Task: estimate the PET-OMat-S (machine-learned potential) result for ordered Sr0.5Ca0.5NbO3 (Pmn2_1) (+1.5% uniaxial strain along [010]).
Answer: average volume per atom 13.2 Å3/atom

Task: estimate the optB86b-vdW result for B31 RhGe.
Answer: average volume per atom 15.4 Å3/atom
In the lab, it shows a volume of 15.01 Å³/atom (diffraction).

Q: What does r2SCAN+D3(BJ) give for C17H22B10 (P-1) (at 1 GPa)?
A: The average volume per atom is 8.4 Å3/atom.
In the lab, C17H22B10 (P-1) at ambient pressure shows a volume of 9.63 Å³/atom (293 K, diffraction).

Q: What does r²SCAN give for Zr3Si5C8 (P3m1)?
A: The average volume per atom is 12.6 Å3/atom.

Q: What does GGA-PBEsol give for BaRuN3 (C2/m)?
A: The average volume per atom is 19.2 Å3/atom.

Task: estimate the PET-OMat-S (machine-learned potential) result for Cr3Co4 (I4/mmm) (remark: doubtful: it relaxed to a cell whose proportions differ from the given one's by over 8%).
Answer: average volume per atom 11.1 Å3/atom

Task: estimate the PET-MAD-S 1.6 (machine-learned potential) result for Sr3MoS6 (P2_1/c).
Answer: average volume per atom 25.1 Å3/atom

Task: estimate the AM05 result for Ti7FeN2 (Fm-3m) (remark: not the ground state).
Answer: average volume per atom 13.5 Å3/atom

Q: What does GGA-PBEsol give for Cd2PtSn (Cmc2_1)?
A: The average volume per atom is 20.4 Å3/atom.

Task: estimate the PET-OMat-S (machine-learned potential) result for PdCoPt2 (P4/mmm).
Answer: average volume per atom 14.5 Å3/atom

Task: estimate the SCAN+rVV10 result for Pb2HgS2I2 (C2/m).
Answer: average volume per atom 32.2 Å3/atom

Q: What does GGA-PBEsol give for stibivanite (Sb2VO5) (C2/c) (spins alternating (001) planes)?
A: The average volume per atom is 14.5 Å3/atom.
When Sb2VO5 (C2/c) is measured, the volume is 14.76 Å³/atom (diffraction).

Task: estimate the HSE result for Co8Pt (I4/mmm) (remark: doubtful: the cells may differ in a second way, such as a distortion that only some of them made, so their differences needn't come from the stated change).
Answer: average volume per atom 12.4 Å3/atom

Task: estimate the GGA-PBEsol result for Pb2Ti4O9F2 (C2/m) (+2% biaxial strain in the (010) plane).
Answer: average volume per atom 12.7 Å3/atom

Q: What does r²SCAN give for Ag5Li3 (P4/mmm) (at 3 GPa)?
A: The average volume per atom is 16.4 Å3/atom.

Q: What does GGA-PBEsol give for CaMgTi4O10 (Amm2) (-1% uniaxial strain along [001])?
A: The average volume per atom is 13.7 Å3/atom.